Computed values

Li3Sb (lithium antimonide) (Pm-3m, #221), neutral Li vacancy (site 1 of 2), 32-site supercell, μ_Li at the Li-rich limit; PBEsol; ΔEf: 1.20 eV
bcc iron, substitutional Ag impurity, 1 of 32 replaced; PBEsol (remark: doubtful); total spin magnetic moment of the cell: 66.14 μ_B
TiSnSe4 (Imma, #74); PET-OMAD-S (machine-learned potential); isotropic shear modulus μ (Hill approximation): 19.59 GPa; Young's modulus (Voigt–Reuss–Hill average): 49.75 GPa
TiGeSi (C2/c); SevenNet-l3i5 (machine-learned potential); ΔHf: -0.50 eV atom⁻¹
Cd2HgSTe2 (Imm2, #44); PBEsol; ΔHf: -0.33 eV atom⁻¹
NbS2 (P42/mnm), (100) surface, 12.0 Å film; LDA; calculated electronic band gap: 0.00 eV; vs experiment: bulk NbS2 (P63/mmc): band gap 0 eV (a metal, no gap)
CoAg (P-6m2, #187), (11-20) face, 9.3 Å thick film; optB86b-vdW; work function Φ: 4.45 eV
TiCoSi (P-62m, #189); LDA (remark: doubtful: it includes the strain energy of another functional's geometry); ΔHf: -0.80 eV atom⁻¹
LiFeTiO4 (C2); PBE; lattice parameter along the a axis: 5.516 Å; b: 9.508 Å; unit cell dimension c: 3.841 Å
CsRbAgInBr6 (F-43m, #216); HSE06 (remark: doubtful: it includes the strain energy of another functional's geometry); E_mix (ref. Cs2AgInBr6 and Rb2AgInBr6, both Fm-3m): 0.456 meV/atom
Hf2CN (R-3m, #166), neutral N-on-C antisite defect, 52 atoms/cell; r²SCAN; electronic DOS in a window of about ±0.4 eV centered on the Fermi energy: 0.207 states/eV per atom
α-cristobalite SiO2 (P43212); PBE+D3; atomic volume: 13.3 Å^3/atom; vs experiment: volume 14.36 Å³/atom (301 K, diffraction)